We ran r2SCAN on GeO8Si3 (space group No. 81) ((001)-plane biaxial strain: +1%) and found that its unit cell dimension a is 4.990 Å, its lattice parameter c is 7.388 Å, its calculated density is 2.572 g/cm³, its mean NN distance is 1.627 Å, its shortest center-to-vertex distance in the O coordination polyhedron is 1.618 Å and its maximum first-shell O–neighbour separation r_max is 1.731 Å.
When Ge2Pd6Si (space group No. 174) ((0001)-plane biaxial strain: +1.5%) is calculated with revPBE, the density of states within about 0.2 eV of the Fermi energy is 0.217 states/eV per atom.
We ran PBE on Li6Hf2O7 (space group C2/c) (-3% biaxial strain in the (001) plane) and found that its maximum first-shell Li–neighbour separation r_max is 2.466 Å and its lattice strain perpendicular to the (001) planes is 1.617 %.
When AsGe2SbTe5 (space group No. 156) ((0001)-plane biaxial strain: +0.75%) is calculated with LDA+SOC (remark: doubtful: the gap is so narrow that the bands may be crossed or inverted), the calculated band gap is 0.03 eV.
When Au2ZnSnO4 (space group P-3m1) is calculated with WC, the formation energy from the elements is -0.72 eV per atom.
When MoS3TeW (space group No. 156) ((0001)-plane biaxial strain: +1.5%) is calculated with PBE0@PBE, the calculated minimum direct band gap is 2.221 eV.
When LiNbS2 (space group No. 187) is calculated with PBEsol, the density of states within about 0.4 eV of the Fermi energy is 0.327 states/eV per atom and the energy relative to the ordered P63/mmc structure is 282.9 meV/atom.
We ran rVV10 on HfSn4S10 (space group P-3m1) and found that its calculated band gap is 0.97 eV.
When Bi2FeO6Ru (space group No. 146) is calculated with PET-OMat-S (machine-learned potential), the bulk modulus B0 is 104 GPa.
When ClFe2P (space group No. 99) (lattice fixed to that of Mn2PCl) is calculated with r2SCAN, the density of states within about 0.4 eV of the Fermi energy is 1.028 states/eV per atom and the largest on-site spin moment is 2.739 μ_B.
When MoO6W (space group No. 4) is calculated with PBEsol, the unit cell dimension a is 3.900 Å, the length of lattice vector b is 7.602 Å, the lattice parameter c is 7.427 Å, the calculated density is 5.667 g/cm³, the mean NN distance is 1.786 Å and the lattice parameter β (conventional cell) is 90.02 degrees.
When GaInNSb (space group No. 123) is calculated with LDA (remark: without LO-TO splitting), the ω_max(Γ) is 262 cm-1.
When rutile SnO2 (space group P42/mnm) (-1.5% uniaxial strain along [001]) is calculated with PBEsol, the mean atomic volume is 12.1 Å^3/atom. Measurements on unstrained SnO2 (P42/mnm) find a volume of 11.91 Å³/atom (diffraction).
We ran PBEsol on AsGa2P (space group No. 115) ((100)-plane biaxial strain: +1%) (remark: doubtful) and found that its relative permittivity εr (electronic contribution, averaged over directions) is 12.32 and its mean long-wavelength refractive index is 3.510.
When ScBa2NbO6 (space group Amm2) is calculated with MACE-MPA-0 (machine-learned potential), the formation energy from the elements is -3.17 eV per atom.
When Ga6LaPd (space group No. 123) ((110)-plane biaxial strain: -2.4%) is calculated with r2SCAN, the density of states within about 0.2 eV of the Fermi energy is 0.272 states/eV per atom.